DFT results

Within r2SCAN, the hexagonal WCr2 (10-10) surface (No. 194) (4.1 Å film) is found to have a density of states within about 0.2 eV of the Fermi energy of 1.104 states/eV per atom.

Tl2Ga2S3Te (Pm) was studied in HSE06 (remark: doubtful: it relaxed to a cell whose proportions differ from the given one's by over 8%), where its calculated band gap equals 0.97 eV.

Neutral Va_La (site 2 of 2) in hexagonal LaZnSi (No. 194) (36-atom cell, from the pure elements) was studied in r2SCAN, where its energy of formation equals 4.22 eV.

Te_Se in tetragonal Ti3Se2 (No. 139) (1 in 10) was studied in r2SCAN (remark: doubtful: it includes the strain energy of another functional's geometry), where its substitution energy equals 1.13 eV.

A two-dimensional crystal of tetragonal Ta2Se (No. 129) (1 layer) was studied in r²SCAN+D3(BJ)+SOC, where its calculated band gap equals 0.00 eV. Experimentally, bulk Ta2Se (P4/nmm) has a band gap of 0 eV (a metal, no gap).

Within PBEsol, the tetragonal BeHg3S4 (1 0 0) surface (No. 121) (8.4 Å film) is found to have a surface energy of 0.59 J/m².

Within r2SCAN, neutral Va_F (3-fold site) in trigonal CsRbHgF6 (No. 156) (27-atom cell, from the pure elements) (remark: doubtful: the cells may differ in a second way, such as a distortion that only some of them made, so their differences needn't come from the stated change) is found to have an energy of formation of 0.36 eV.

the tetragonal CaZn4Al2 (1 0 1) surface (No. 139) (4.1 Å film) was studied in vdW-DF3-opt2 (remark: doubtful), where its vacuum work function equals 4.62 eV.

Within r2SCAN, monoclinic Mn3FeB4 (No. 6) is found to have a ΔH_f of -0.44 eV/atom.

Within SevenNet-l3i5 (machine-learned potential), Mg5Pd4Sn (P4/mmm) is found to have a ΔH_f of -0.61 eV/atom.

Within HSE06, neutral Va_O (site 2 of 2) in trigonal Ba2LaFe3O9 (No. 164) (45-atom cell) is found to have a density of states within about 0.4 eV of the Fermi energy of 0.056 states/eV per atom, a spin polarization around the Fermi energy of 99.99 %, a net spin magnetization integrated over the cell of 41 μB and a maximum spin magnetic moment on a single atom of 4.054 μB.

Within r2SCAN, the tetragonal Nb4BSi (1 0 1) surface (No. 124) (5.7 Å film) is found to have a surface energy of 2.75 J/m².

Within r2SCAN, Al_Sn (site 1 of 3) in orthorhombic Sr2Cu3ZnSn4 (No. 21) (1 in 12) is found to have a unit-cell edge length a of 6.317 Å, a length of lattice vector b of 6.297 Å, a lattice parameter c of 11.15 Å, an average distance from the impurity site to the 4 nearest atoms of 2.593 Å and a relative change in mean atomic volume of -1.233 %.

Fe_Pt in monoclinic RhPtCu2 (No. 8) (1 in 9) was studied in PBEsol, where its density of states within about 0.4 eV of the Fermi energy equals 0.964 states/eV per atom, its spin polarization around the Fermi energy equals -6.69 % and its maximum spin magnetic moment on a single atom equals 2.882 μB.

Within SOGGA, a neutral H interstitial in MgCd2HgS4 (Pm) (32-atom cell, from the pure elements) (remark: doubtful: it includes the strain energy of another functional's geometry) is found to have an energy of formation of 1.11 eV.

15R-zinc monosulfide was studied in r2SCAN, where its calculated largest eigenvalue gap in the neighborhood of the Fermi level equals 2.774 eV and its calculated energy of the lowest unoccupied state relative to the highest occupied state equals 2.774 eV. In the lab, ZnS (phase not stated) shows a band gap of 3.68 eV (300 K).

Neutral Va_Er in tetragonal ErFe2Si2 (No. 139) (25-atom cell) was studied in PBEsol+DMFT, where its long-time d-shell moment in the paramagnet (maximum over sites) equals 0.501 μB and its largest instantaneous d-shell magnetic moment equals 1.758 μB.

MoCu2Ru2Ni3 (Pmm2) was studied in PBEsol, where its ΔH_f equals 0.15 eV/atom.

orthorhombic ordered In0.5Ga0.5Se (No. 31) was studied in GW (G0W0@PBE), where its calculated band gap equals 1.22 eV.

Within PBEsol, the (11-20) surface of Ni3AgAl4 (R3m) (5.4 Å film) is found to have a total magnetic moment per atom of 0.20 μ_B/atom.

The (001) surface of Cs2Po5 (C2/m) (15.9 Å film) was studied in PBEsol, where its CBM depth below vacuum equals 3.16 eV.

The (001) surface of Rh2ZnIn5 (P42/m) (10.7 Å film) was studied in HSE06, where its density of states within about 0.2 eV of the Fermi energy equals 0.353 states/eV per atom.

Within LDA, monoclinic ordered GeSn0.5Si0.5C3 (No. 8) (remark: doubtful: it includes the strain energy of another functional's geometry) is found to have a ΔH_f of 0.79 eV/atom.

Cd_Au in tetragonal Pd2Au (No. 139) (1 in 9) was studied in r²SCAN+SOC (remark: doubtful: it includes the strain energy of another functional's geometry), where its substitution energy equals -1.00 eV.